orthorhombic InGa$_2$As$_2$Sb (No. 44) by DFT-LDA => average volume per atom 25.7 A^3/atom
tetragonal PdPb$_2$ (No. 140), under uniaxial strain of +3% in the [001] direction by r²SCAN => average volume per atom 24.0 A^3/atom [experiment: unstrained PdPb2 (I4/mcm): volume 22.95 Å³/atom (diffraction)]
TaWC2 (R-3m) by PET-OMAD-S (machine-learned potential) => average volume per atom 10.6 A^3/atom
CSiO4 (P-3m1) by GGA-PBE => average volume per atom 14.1 A^3/atom
cubic ordered Si$_{0.875}$Ge$_{0.125}$ (No. 215), (001)-plane biaxial strain: -1.2% by r²SCAN => average volume per atom 20.1 A^3/atom
CsBaSb4 (Pm), -1% biaxial strain in the (100) plane by GGA-PBE => average volume per atom 40.6 A^3/atom
hexagonal SrHgBi (No. 194) by PET-OMAD-S (machine-learned potential) => average volume per atom 31.3 A^3/atom
tetragonal BaCaNb$_2$O$_6$ (No. 123), (001)-plane biaxial strain: -1% by PET-OMat-S (machine-learned potential) => average volume per atom 13.6 A^3/atom
monoclinic ordered Si$_{0.5}$Ge$_{0.5}$ (No. 6), under uniaxial strain of +0.8% in the [010] direction by Tersoff (force field) => average volume per atom 21.4 A^3/atom
ε-Ti2N (P42/mnm), -1.5% uniaxial strain along [100] by GGA-PBE => average volume per atom 12.3 A^3/atom [experiment: unstrained Ti2N (P42/mnm): volume 12.37 Å³/atom (diffraction)]
orthorhombic Pt$_2$InP (No. 31) by PET-OMAD-S (machine-learned potential) => average volume per atom 16.8 A^3/atom
orthorhombic TaW$_2$ (No. 69), under uniaxial strain of -1.2% in the [001] direction by GGA-PBEsol => average volume per atom 16.2 A^3/atom